With r2SCAN+rVV10, we obtain for Tm6WO12 (space group R-3) a formation enthalpy of -3.8 eV atom⁻¹. Calculations on DyCsSe2 (space group R-3m, No. 166) with r2SCAN yield a formation enthalpy of -2.0 eV atom⁻¹. With r2SCAN, we obtain for Sr3B2O6 (space group C2/m, No. 12) a formation enthalpy of -3.0 eV atom⁻¹. With r2SCAN, we obtain for Al2CS (space group R-3m) a formation enthalpy of -0.7 eV atom⁻¹. With r2SCAN+rVV10, we obtain for Cd32AsTe31 (space group P-43m, No. 215) (spin-restricted) a formation enthalpy of -0.5 eV atom⁻¹. Calculations on WC-type TaC (space group P-6m2, No. 187) (spin-restricted) with r2SCAN yield a formation enthalpy of -0.2 eV atom⁻¹. In experiments on TaC (phase not stated), the formation enthalpy is -144.1 kJ/mol, or -0.7467 eV/atom (single crystal, 298.15 K, extrapolated to x = 1 from TaC_x data, oxygen bomb calorimetry). With r2SCANh, we obtain for CuRuGe24Si32P6 (space group P1, No. 1) a formation enthalpy of 0.0 eV atom⁻¹. With PBEsol, we obtain for ScY2S3 (space group P-3m1, No. 164) a formation enthalpy of -2.1 eV atom⁻¹. With vdW-DF-cx, we obtain for MgBi2Te4 (space group R-3m, No. 166) a formation enthalpy of -0.4 eV atom⁻¹. Calculations on CaBe2Ge2-type Pd2SrSb2 with r2SCAN+rVV10 yield a formation enthalpy of -0.8 eV atom⁻¹. Calculations on Bi2Ba (space group P21/m, No. 11) with r2SCAN+rVV10 yield a formation enthalpy of -0.8 eV atom⁻¹. Calculations on Ni2Mn3O8 (space group C2/m) with HSE06 yield a formation enthalpy of -1.6 eV atom⁻¹. With PBEsol, we obtain for Sc32OsSb31 (space group Im-3m) a formation enthalpy of -0.6 eV atom⁻¹. With r2SCAN, we obtain for AlZr4N3 (space group P63/mmc) (no spin) a formation enthalpy of -1.6 eV atom⁻¹. With HSE06, we obtain for DyAgSe2 (space group I41md) a formation enthalpy of -1.4 eV atom⁻¹. Calculations on WSi (space group P213, No. 198) with r2SCAN yield a formation enthalpy of -0.2 eV atom⁻¹. Calculations on FeMn3P4 (space group Pm, No. 6) with r2SCAN yield a formation enthalpy of -0.5 eV atom⁻¹. Calculations on InSr (space group Fdd2, No. 43) with r2SCAN yield a formation enthalpy of -0.6 eV atom⁻¹. With r2SCAN, we obtain for BiK3As6Se12 (space group P-3, No. 147) a formation enthalpy of -0.5 eV atom⁻¹. With r2SCAN, we obtain for Ca2AlNbO6 (space group P21/c) a formation enthalpy of -3.3 eV atom⁻¹. Calculations on Ba3Cr2S6 (space group R-3c) with HSE06 yield a formation enthalpy of -1.7 eV atom⁻¹. With r2SCAN, we obtain for olivine-type GaYCaO4 a formation enthalpy of -3.1 eV atom⁻¹. Calculations on Nb2MgO6 (space group Pbcn, No. 60) with HSE06 yield a formation enthalpy of -2.8 eV atom⁻¹. As measured, it has a formation enthalpy of -2576 kJ/mol (powder, DSC heat of reaction of MgO with Nb2O5). Calculations on SnPd2BaSb (space group P21/m, No. 11) with r2SCAN yield a formation enthalpy of -0.8 eV atom⁻¹. With PBEsol, we obtain for Rh48W23Si (space group Pm, No. 6) a formation enthalpy of -0.3 eV atom⁻¹. With r2SCAN, we obtain for NbTiN2 (space group P63/mmc, No. 194) a formation enthalpy of -1.6 eV atom⁻¹. Calculations on YBiO4 (space group P2/c) with r2SCAN yield a formation enthalpy of -2.2 eV atom⁻¹. With r2SCAN, we obtain for AlCo4Zr (space group F-43m, No. 216) (spin-restricted) a formation enthalpy of -0.1 eV atom⁻¹. Calculations on MoCaSrBaO6 (space group F-43m, No. 216) with r2SCAN yield a formation enthalpy of -2.9 eV atom⁻¹. With r2SCAN+rVV10, we obtain for WTi3C4 (space group R-3m, No. 166) a formation enthalpy of -0.8 eV atom⁻¹. With r2SCAN, we obtain for SrTiN2 (space group P4/nmm) a formation enthalpy of -1.6 eV atom⁻¹. With r2SCAN, we obtain for CuPtNa (space group Imma, No. 74) a formation enthalpy of -0.3 eV atom⁻¹.